Calculations on CN (space group Pnnm) with HSE06 yield a bulk modulus B of 379 GPa. In the lab, CN (Pnnm) shows a bulk modulus of 365 GPa (single crystal, single-crystal XRD on decompression).
Calculations on RuCo3Ag (space group R3m) with TM yield a density of states within about 0.2 eV of the Fermi energy of 1.125 states/eV per atom, a spin polarisation in the vicinity of the Fermi level of -36.72 % and a highest spin moment of any atom of 1.837 Bohr magnetons.
With RPA@r²SCAN, we obtain for trigonal Ca3N2 (space group P-3m1) an enthalpy of formation of -0.74 eV/atom. In the lab, Ca3N2 (Ia-3) shows a formation enthalpy of -431 kJ/mol (298 K).
With PET-MAD-S 1.6 (machine-learned potential), we obtain for rhombohedral RbK4CuSb2 (space group R-3m) an atomic volume of 36.0 Å3/atom.
Calculations on tetragonal BaSb5O8 (space group P4/m) with PBEsol yield a density of states within about 0.4 eV of the Fermi energy of 0.172 states/eV per atom.
With HSE06, we obtain for orthorhombic CuAlTe2 (space group Pmn21) a density of 5.148 g/cm³ and an average nearest-neighbor distance of 2.574 Å. Experimentally, CuAlTe2 (chalcopyrite, I-42d) has a density of 5.5 g/cm³.
Calculations on CaCoGe (space group P4/nmm) (at 3 GPa) with WC yield a density of states within about 0.2 eV of the Fermi energy of 0.733 states/eV per atom.
With PET-OMat-S+D3(BJ) (machine-learned potential), we obtain for orthorhombic Ag3PSe4 (space group Pmn21) (biaxially strained by +1.6% in the (100) plane) an E_strain of 2.751 meV per atom and an average in-plane normal stress (+ tensile, − compressive) of 1.136 GPa.
With r2SCAN, we obtain for W4V3 (space group R-3m) an atomic volume of 14.8 Å3/atom.
Calculations on PbMoF6 (space group P312) with r2SCAN yield an atomic volume of 17.0 Å3/atom.
With MACE-MPA-0 (machine-learned potential), we obtain for tetragonal Mn7Cr (space group I4/mmm) (remark: without LO-TO splitting) a highest Γ-point phonon frequency of 230 cm⁻¹.
With BLYP, we obtain for tetragonal Cs2Lu2Bi2S (space group I4/mmm) (uniaxial [100] strain of +0.8%) a density of states within about 0.2 eV of the Fermi energy of 0.281 states/eV per atom.
With LDA, we obtain for hexagonal Li2NbVTe4 (space group P-6m2) a hole effective mass (harmonic mean over directions) of 1.254 m₀.
Calculations on rhombohedral Cs2Rb2KCuSb2 (space group R-3m) (biaxially strained by -1% in the (10-10) plane) with PBEsol (remark: doubtful) yield a hole effective mass (harmonic mean over directions) of 1.325 m₀.
With MACE-MPA-0 (machine-learned potential), we obtain for rhombohedral ZnSnS3 (space group R-3) a Voigt–Reuss–Hill shear modulus of 12.36 GPa, a polycrystalline Young's modulus (Hill) of 32.41 GPa, a C11 of 111.8 GPa, a C12 of 46.27 GPa, a C13 of 4.95 GPa and a C33 of 20.38 GPa.
Calculations on monoclinic Ti2Nb4Ni9 (space group Cm) with PBEsol yield a density of states within about 0.4 eV of the Fermi energy of 0.959 states/eV per atom.
Calculations on trigonal V2PdAuS4 (space group P312) (uniaxial [0001] strain of +0.5%) with CHGNet 0.3.0 (machine-learned potential) yield an atomic volume of 16.5 Å3/atom.
Calculations on hexagonal TaWMo2Se8 (space group P-6m2) with r²SCAN+rVV10 yield a density of states within about 0.4 eV of the Fermi energy of 0.199 states/eV per atom.
Calculations on V3Pt5 (space group P4/mmm) with PBEsol yield a lowest ω_opt(Γ) (< 0 if imaginary) of 47.51 cm⁻¹.
With EV93, we obtain for triclinic ordered LiCNSe0.5S0.5 (space group P1) (P1 site ordering, fraction of unlike pairs = 67%) (remark: doubtful) an electron band mass of 1.70 m₀.
With PBEsol, we obtain for tetragonal Hg2Zn5Te7 (space group I-4m2) a lowest ω_opt(Γ) (< 0 if imaginary) of 17.06 cm⁻¹.
Calculations on MgSnS2 (space group Pmm2) with HSE06 yield a theoretical Eg of 0.39 eV.
Calculations on rhombohedral Sc2O3 (space group R-3c) with PBEsol yield a static εr of 20.4. When Sc2O3 (bixbyite, Ia-3) is measured, the static permittivity is 14.
Calculations on V4Mo3Co (space group P4/mmm) with optB86b-vdW+SOC yield a density of states within about 0.2 eV of the Fermi energy of 0.951 states/eV per atom, a highest spin moment of any atom of 0.900 Bohr magnetons and a largest absolute orbital contribution to an atom's magnetic moment of 0.052 Bohr magnetons.